Computed values

* HfZr2TaMo2 [Imm2, orthorhombic], (001) plane strained biaxially by -3%: GGA-PBEsol mean density of states in a window of roughly ±0.2 eV centred on EF 1.020 states/eV per atom, E(ε) − E(0) 22.53 meV per atom, mean in-plane stress (negative in compression) -6.589 GPa
* magnesium chromite [I4_1/amd, tetragonal]: GGA-PBEsol a 5.927 Å, c 8.106 Å, calculated density 4.486 g/cm^3, mean nearest-neighbour (NN) spacing 1.965 Å; vs experiment: a = 5.896, c = 8.321 Å (10 K, high-resolution neutron powder diffraction); MgCr2O4 (cubic spinel, Fd-3m): density 4.415 g/cm³ (specific gravity)